{"formula": "manganese(II) oxide", "sg": "R-3m, No. 166", "case": "biaxial ε∥ = -2%, (0001) plane", "xc": "rigid-ion Morse (force field)", "average volume per atom [Å^3/atom]": 10.7, "experimental value": "unstrained MnO (Fm-3m): volume = 11.02 Å³/atom (diffraction)"}